Computed values

LAK gives monoclinic Sc2Te2S [C2/c, no. 15] (remark: doubtful: it includes the strain energy of another functional's geometry) an alloy formation enthalpy from the C2/c parent compounds Sc2S3 and Sc2Te3 of 69.09 meV/atom. GGA-PBEsol predicts that tetragonal Ti2N2O [I4/mmm, no. 139] has an elastic stiffness constant C33 of 255.6 GPa, an elastic stiffness constant C44 of 28.66 GPa and a polycrystalline Poisson's ratio ν (Hill average) of 0.387. In experiments on unstrained TaSe2 (P63/mmc), the volume is 21.58 Å³/atom (diffraction). rVV10 predicts that 1T-tantalum diselenide [P-3m1, no. 164] (ε_[1-100] = +2%, uniaxial) has a volume of 23 A^3/atom. Measurements on unstrained AgAlSe2 (chalcopyrite, I-42d) find a refractive index of 2.47. r²SCAN predicts that chalcopyrite silver aluminum selenide (ε_[001] = +1%, uniaxial) has a lowest Γ-point phonon frequency excluding acoustic modes (imaginary reported as negative) of 28.37 cm-1, a direction-averaged optical dielectric constant of 6.101 and an orientationally averaged refractive index in the long-wavelength limit of 2.470. GGA-PBEsol gives orthorhombic Ga3Ni3Ru2FeMn3 [Imm2, no. 44] a formation energy per atom of -0.2 eV/atom. MACE-MPA-0 (machine-learned potential) predicts that Cs2RbI3 [P-3m1] has a lowest Γ-point phonon frequency excluding acoustic modes (imaginary reported as negative) of 30.60 cm-1. GGA-PBEsol gives Ti4Pt4Sn3Si [Pmm2] (remark: doubtful) a direction-averaged optical dielectric constant of 19.69, a Tr(κL)/3 at room temperature of 13.72 W/mK, a Tr(κL)/3 at room temperature with zero isotopic mass variance of 13.93 W/mK and an orientationally averaged refractive index in the long-wavelength limit of 4.437. r²SCAN+rVV10 gives tetragonal CuLuNO [P4/mmm, no. 123] a calculated E_gap of 0.0 eV.